Computed values

W3Si2 in P4/mbm (-2% biaxial strain in the (001) plane) was studied in DFT (r2SCAN), where its volume per atom equals 14.1 Å^3/atom.
As measured, SnO2 (phase not stated) has a band gap of 3.6 eV (bulk, approximate). pyrite-type SnO2 in Pa-3 was studied in HSE12s, where its calculated bandgap energy equals 3.04 eV.
MoCr5AlGa in Pmm2 (-2.4% biaxial strain in the (001) plane) was studied in DFT (r2SCAN), where its lattice constant a equals 4.504 Å, its lattice parameter b equals 4.507 Å, its unit cell dimension c equals 4.732 Å, its density equals 7.824 g/cm^3, its average nearest-neighbor distance equals 2.335 Å and its smallest first-neighbour distance of aluminum equals 2.508 Å.
Within HLE16, Hg3Zn4Te7 in R3m (R3m order with 29% unlike pairs) is found to have a calculated E_g (direct) of 0.623 eV.
ZrPt5Co2 in I4/mmm (spins ferromagnetic) was studied in HSE12s, where its average DOS within approximately ±0.4 eV of the Fermi level equals 0.287 states/eV per atom, its DOS spin polarization near E_F equals -1.08 % and its largest local magnetic moment (spin contribution) equals 2.586 Bohr magnetons.
Within DFT-LDA, Ir4Au5Ni in P4/mmm is found to have an average DOS within approximately ±0.2 eV of the Fermi level of 1.553 states/eV per atom, a DOS spin polarization near E_F of -9.88 % and a largest local magnetic moment (spin contribution) of 0.375 Bohr magnetons.
Within DFT (PBEsol), YPt3B2 in P6/mmm is found to have a volume per atom of 13.8 Å^3/atom.
Within HSE06+D3(BJ), GaAs3Sb4Se4Te8 in Pm (on the lattice of In3GaSb4Se4Te8) is found to have a calculated E_g (direct) of 0.322 eV.
ScInTe3 in Cmc21 was studied in MACE-MPA-0+D3(BJ) (machine-learned potential), where its polycrystalline shear modulus in the Voigt-Reuss-Hill approximation equals 12.66 GPa, its isotropic Young's modulus in the Voigt–Reuss–Hill (VRH) scheme equals 32.41 GPa and its isotropic Poisson ratio (VRH) equals 0.280.
When C6H6BFO2 (P21/c) is measured, the volume is 9.74 Å³/atom (100 K, diffraction). Within HSE06+D3, C6H6BFO2 in P21/c is found to have a volume per atom of 9.6 Å^3/atom.
Within r²SCAN+SOC, L10 AuCu in P4/mmm is found to have an average DOS within approximately ±0.2 eV of the Fermi level of 0.302 states/eV per atom and an average Fermi velocity of 10.84 10⁵ m/s.
Within PBEsol+DMFT, BaFeS2O8 in P-3m1 (+1.5% uniaxial strain along [0001]) is found to have a maximum dynamically screened moment of a d shell in the paramagnetic state of 3.872 Bohr magnetons and a largest instantaneous d-shell moment m_inst of 3.889 Bohr magnetons.
Hf5Sb4 in I4/m was studied in DFT (PBEsol), where its volume per atom equals 24.0 Å^3/atom.
LaBiS in P4/nmm was studied in vdW-DF3-opt2 (remark: doubtful), where its average DOS within approximately ±0.4 eV of the Fermi level equals 0.208 states/eV per atom.
BeMg7S6Se2 in P3m1 was studied in DFT (r2SCAN), where its volume per atom equals 22.4 Å^3/atom.
Measurements on ZnSe (zincblende, F-43m) find a hole mass of 0.6 m_e (300 K). wurtzite ZnSe in P63mc was studied in DFT-LDA, where its hole effective mass m_h* harmonically averaged over directions equals 0.250 mₑ.
Within DFT (r2SCAN), Re5Fe3 in Cmmm is found to have a θ_D^el of 436.6 K.
Within DFT (r2SCAN), TaMoNiAl in F-43m (+1.5% uniaxial strain along [001], other dimensions held) is found to have an average DOS within approximately ±0.2 eV of the Fermi level of 0.354 states/eV per atom, an average Fermi velocity of 2.150 10⁵ m/s, a strain-induced change in total energy of 2.900 meV per atom and a uniaxial stress (tension positive) of 4.334 GPa.
Within PET-OMat-S (machine-learned potential), ordered Sr0.5Ca0.5AuPb in P-3m1 is found to have a polycrystalline shear modulus in the Voigt-Reuss-Hill approximation of 19.70 GPa, an isotropic Young's modulus in the Voigt–Reuss–Hill (VRH) scheme of 50.55 GPa, a C11 of 89.71 GPa, a C12 of 42.73 GPa, a C13 of 17.11 GPa and a C33 of 46.62 GPa.
Within r²SCAN+rVV10, ordered Sn0.5Ge0.5Se0.5Te0.5 in R3m (+3% uniaxial strain along [0001], other dimensions held) is found to have an average nearest-neighbor distance of 2.833 Å, a smallest first-neighbour distance of tellurium of 2.830 Å and a longest Te–X distance (X = first-shell neighbor) of 3.409 Å.
Within PBEsol+SOC, PdPtFe6 in P-6m2 is found to have a magnetic moment per atom of 2.14 μB per atom.
Within optB86b-vdW, TiCu7 in Fm-3m (remark: doubtful: it includes the strain energy of another functional's geometry) is found to have a ΔE_f of 0.08 eV per atom.
Within DFT (PBEsol), ordered GaAs0.2Sb0.8 in I-4 (-0.75% biaxial strain in the (110) plane) is found to have a volume per atom of 27.0 Å^3/atom.
As measured, PbS (halite, Fm-3m) at ambient pressure has an electron mass of 0.16 m_e (density-of-states). Within rev-vdW-DF2, PbS in Cmcm (at 2 GPa) (remark: doubtful) is found to have an average electron effective mass of 0.15 mₑ.